First-principles data

optB86b-vdW gives In<sub>2</sub>ZnSc (space group No. 123) a softest optical mode frequency at q = 0 (negative if unstable) of 85.46 cm^-1. LDA predicts that ordered InSbSe<sub>0.5</sub>S<sub>0.5</sub>Te<sub>2</sub> (space group No. 10) has a softest optical mode frequency at q = 0 (negative if unstable) of 24.74 cm^-1. PET-MAD-S 1.6 (machine-learned potential) gives BaGeS<sub>2</sub> (space group No. 6) a softest optical mode frequency at q = 0 (negative if unstable) of 81.45 cm^-1, a directionally averaged lattice thermal conductivity κ<sub>L</sub> at 300 K of 2.023 W/(m K) and an isotopically pure lattice thermal conductivity κ<sub>pure</sub> at 300 K, averaged over x, y and z of 2.039 W/(m K). LDA predicts that NaBrF<sub>2</sub> (space group No. 194) has a softest optical mode frequency at q = 0 (negative if unstable) of -48.01 cm^-1. PET-OMAD-S (machine-learned potential) gives SrCuSeF (space group P4/nmm) (+2% uniaxial strain along [110]) a softest optical mode frequency at q = 0 (negative if unstable) of 42.85 cm^-1. PET-OMat-S+D3(BJ) (machine-learned potential) gives Sn<sub>4</sub>HfS<sub>6</sub>Se<sub>4</sub> (space group No. 156) (biaxial ε<sub>∥</sub> = -0.75%, (0001) plane) a softest optical mode frequency at q = 0 (negative if unstable) of 14.15 cm^-1. PBEsol predicts that Zn2RuGa3 (space group R-3m) has a softest optical mode frequency at q = 0 (negative if unstable) of -81.68 cm^-1. PBEsol predicts that CsMg2Cd2Bi3 (space group P4mm) has a softest optical mode frequency at q = 0 (negative if unstable) of 15.78 cm^-1. r²SCAN predicts that Al<sub>2</sub>Cr<sub>3</sub>Ti (space group No. 123) (remark: doubtful) has a softest optical mode frequency at q = 0 (negative if unstable) of 164.6 cm^-1. r²SCAN gives Ga<sub>4</sub>NP<sub>2</sub>As (space group No. 121) (shear strain of +5.4% between the [110] and [001] directions) a softest optical mode frequency at q = 0 (negative if unstable) of 107.8 cm^-1. PBEsol gives In<sub>2</sub>BaO<sub>4</sub> (space group No. 141) a softest optical mode frequency at q = 0 (negative if unstable) of 95.52 cm^-1, an orientationally averaged electronic relative permittivity ε<sub>r</sub>,∞ of 4.430, a zero-frequency electronic refractive index (directional average) of 2.105 and a Δn (n<sub>e</sub> − n<sub>o</sub>) of 0.000. HSE06 gives Bi<sub>2</sub>InO<sub>4</sub>Br (space group No. 123) a softest optical mode frequency at q = 0 (negative if unstable) of 28.45 cm^-1. PBEsol gives Rb3AsSe4 (space group I-43m) a softest optical mode frequency at q = 0 (negative if unstable) of 42.67 cm^-1 and a Δn (n<sub>e</sub> − n<sub>o</sub>) of 0.000. HSE06 predicts that RuB2 (space group Pmmn) (-1% biaxial strain in the (100) plane) has a softest optical mode frequency at q = 0 (negative if unstable) of 150.1 cm^-1. r²SCAN gives Sc<sub>2</sub>KF<sub>7</sub> (space group No. 65) a softest optical mode frequency at q = 0 (negative if unstable) of 83.91 cm^-1, an orientationally averaged electronic relative permittivity ε<sub>r</sub>,∞ of 2.292 and a zero-frequency electronic refractive index (directional average) of 1.514. PBEsol predicts that Ag<sub>2</sub>AcBS<sub>4</sub> (space group No. 23) (uniaxial strain ∥ [100]: -1.2%) has a softest optical mode frequency at q = 0 (negative if unstable) of 29.96 cm^-1. r²SCAN gives M-type LuTaO4 (space group C2/c) (-0.5% uniaxial strain along [001]) a softest optical mode frequency at q = 0 (negative if unstable) of 103.4 cm^-1, an orientationally averaged electronic relative permittivity ε<sub>r</sub>,∞ of 4.407 and a zero-frequency electronic refractive index (directional average) of 2.099. Experimentally, unstrained LuTaO4 (M'-type fergusonite, P2/a, P2/c) has an electronic permittivity of 4.18 (ceramic, 300 K, infrared reflectivity fit). PBEsol gives Al<sub>9</sub>Mo<sub>2</sub>Ti (space group No. 69) a softest optical mode frequency at q = 0 (negative if unstable) of 75.56 cm^-1. PBEsol predicts that PdPtHf<sub>4</sub> (space group No. 123) (+2.4% [001] uniaxial strain, lateral dimensions fixed) has a softest optical mode frequency at q = 0 (negative if unstable) of 59.22 cm^-1. SevenNet-0 (machine-learned potential) gives Cu2MnSiSe4 (space group I-42m) (+1.6% biaxial strain in the (001) plane) a softest optical mode frequency at q = 0 (negative if unstable) of 49.50 cm^-1. PET-MAD-S 1.6 (machine-learned potential) predicts that ordered In<sub>0.5</sub>Ga<sub>0.25</sub>Al<sub>0.25</sub>Sb<sub>0.75</sub>As<sub>0.25</sub> (space group No. 1) (biaxial ε<sub>∥</sub> = +2%, (001) plane) has a softest optical mode frequency at q = 0 (negative if unstable) of 53.48 cm^-1. r2SCAN+rVV10 predicts that WTaSe<sub>2</sub>Te<sub>2</sub> (space group No. 187) has a softest optical mode frequency at q = 0 (negative if unstable) of 20.66 cm^-1. r2SCAN+D3(BJ) predicts that ordered CrS<sub>1.5</sub>Se<sub>0.5</sub> (space group No. 156) has a softest optical mode frequency at q = 0 (negative if unstable) of 24.33 cm^-1. SevenNet-0 (machine-learned potential) predicts that GaMg<sub>3</sub>N<sub>3</sub> (space group No. 123) has a softest optical mode frequency at q = 0 (negative if unstable) of 98.72 cm^-1. HISS gives KBiIn2I5Cl (space group P1) a softest optical mode frequency at q = 0 (negative if unstable) of 28.01 cm^-1. SevenNet-0 (machine-learned potential) predicts that Ni<sub>4</sub>Pt (space group No. 87) has a softest optical mode frequency at q = 0 (negative if unstable) of 129.3 cm^-1. PBEsol gives CuCNSe (space group No. 186) (in the unit cell of CuCNS) a softest optical mode frequency at q = 0 (negative if unstable) of -31.51 cm^-1. HSE06 predicts that In<sub>3</sub>LiBa (space group No. 119) (in the unit cell of BaZnIn<sub>3</sub>) has a softest optical mode frequency at q = 0 (negative if unstable) of 51.51 cm^-1. PBEsol predicts that ordered Ba<sub>0.25</sub>Ca<sub>0.75</sub>O (space group No. 65) has a softest optical mode frequency at q = 0 (negative if unstable) of 89.81 cm^-1, an orientationally averaged electronic relative permittivity ε<sub>r</sub>,∞ of 4.059 and a zero-frequency electronic refractive index (directional average) of 2.015. optPBE-vdW predicts that AlCo<sub>3</sub> (space group No. 225) has a softest optical mode frequency at q = 0 (negative if unstable) of 226.3 cm^-1. MACE-MPA-0 (machine-learned potential) gives Al<sub>3</sub>PdHf<sub>2</sub> (space group No. 166) a softest optical mode frequency at q = 0 (negative if unstable) of 94.33 cm^-1. PET-OMat-S (machine-learned potential) predicts that RuTa<sub>5</sub> (space group No. 12) has a softest optical mode frequency at q = 0 (negative if unstable) of 113.0 cm^-1.